DFT results

When CuIr (P-6m2, hexagonal) is calculated with RPBE, the volume is 13.9 Å³/atom.
When TaNbC2 (P-3m1) is calculated with DFT (PBE), the volume is 11.9 Å³/atom.
When cubic BaF2 is calculated with DFT (PBE), the volume is 20.4 Å³/atom. Experiment gives BaF2 (Fm-3m) a volume of 19.86 Å³/atom (diffraction).
When NbO8Rb3 (I-42m, tetragonal) is calculated with DFT-LDA, the volume is 15.3 Å³/atom.
When TiNbC2 (P4/mmm) (1 + 1 superlattice) is calculated with DFT (r2SCAN), the volume is 10.7 Å³/atom.
When Ag (under an applied pressure of 9 GPa) is calculated with DFT-LDA, the volume is 15.2 Å³/atom. In the lab, Ag (Fm-3m) at ambient pressure shows a volume of 16.87 Å³/atom (diffraction).
When AgTi2 (I4/mmm, tetragonal) is calculated with PET-OMat-S (machine-learned potential), the volume is 17.3 Å³/atom.
When AlAs2B (R3m, rhombohedral) (biaxially strained by +1.6% in the (0001) plane) is calculated with MACE-MPA-0 (machine-learned potential), the volume is 19.4 Å³/atom.